DFT results

AgInTe2 in I-42d was studied in WC, where its volume per atom equals 33.7 Å³/atom. When it is measured, the volume is 33.02 Å³/atom (diffraction).
trigonal Cd3Zn5S6Se2 in No. 156 was studied in DFT (PBEsol), where its volume per atom equals 21.9 Å³/atom.
orthorhombic Nb-Sn compound Nb2Sn in No. 65 was studied in r2SCAN meta-GGA, where its volume per atom equals 19.0 Å³/atom.
trigonal CdPbSeTe in No. 156 (at 3 GPa) was studied in r2SCAN+D3(BJ), where its volume per atom equals 30.7 Å³/atom.
Within r2SCAN meta-GGA, tetragonal Mn-Pd compound MnPd in No. 123 is found to have a volume per atom of 15.0 Å³/atom. As measured, it has a volume of 14.84 Å³/atom (diffraction).
tetragonal Cu2ZnBr4 (copper zinc bromide) in No. 121 was studied in vdW-DF-cx, where its volume per atom equals 25.0 Å³/atom.
Within r2SCAN meta-GGA, hexagonal Cu-Al compound Cu3Al5 in No. 187 is found to have a volume per atom of 14.0 Å³/atom.
TiGeO4 in Cmmm (+1.5% uniaxial strain along [001]) was studied in rigid-ion Morse (force field), where its volume per atom equals 10.0 Å³/atom.